DFT results

| Compound | Symmetry | System | Method | Remark | Result | measured |
|---|---|---|---|---|---|---|
| Al$_2$RhCo | #123 | - | PET-OMat-S (machine-learned potential) | - | formation energy -0.8 eV/atom | - |
| gallium(III) antimonide | - | - | DFT-r2SCAN | - | incompressibility 52 GPa | bulk modulus 57 GPa |
| AlSc$_5$N$_6$ | #12 | +1% (001) biaxial strain | DFT-PBE | doubtful: the gap is so narrow that the bands may be crossed or inverted | calculated smallest valence-to-conduction band gap at the same k-point 0.408 eV | - |
| BiCuRhLi | #216 | - | PET-OMAD-S (machine-learned potential) | without LO-TO splitting | highest Γ-point phonon frequency 335 cm^-1 | - |
| α-PbO2-type titania | - | - | DFT-PBE | - | cell volume per atom 10 Å^3/atom | TiO2 (P42/mnm): volume 10.39 Å³/atom (diffraction) |
| Li$_3$InSe$_2$ | #67 | - | DFT-PBEsol | - | formation energy -0.6 eV/atom | - |
| Pb2BiTaO6 | I4/m | - | DFT (LDA) | - | formation energy -2.0 eV/atom | - |
| Sn$_2$Ni$_2$CuAg$_3$ | #6 | uniaxial strain ε = +2% along [001] | DFT-PBEsol | - | elastic strain energy 1.824 meV/atom; σ$_{uniaxial}$ (tensile > 0) 1.894 GPa | - |
| ordered In$_{0.4}$Ga$_{0.2}$Al$_{0.4}$P | #8 | - | HSE06@PBE | - | calculated smallest valence-to-conduction band gap at the same k-point 2.479 eV | - |
| PbZrO3 | Pnma | - | AM05 | doubtful: it includes the strain energy of another functional's geometry | formation energy -2.5 eV/atom | - |
| gray antimony (Sb) | - | +1.5% strain along [0001], no Poisson relaxation | DFT-PBE | without LO-TO splitting | highest Γ-point phonon frequency 148 cm^-1 | unstrained Sb (rhombohedral beta-phase (grey arsenic type), R-3m): highest zone-centre phonon 149.2 cm⁻¹ (Raman spectroscopy) |
| Mo$_2$WNb | #225 | - | PET-MAD-S 1.6 (machine-learned potential) | - | lowest zone-centre optic mode frequency (negative when imaginary) 163.6 cm^-1 | - |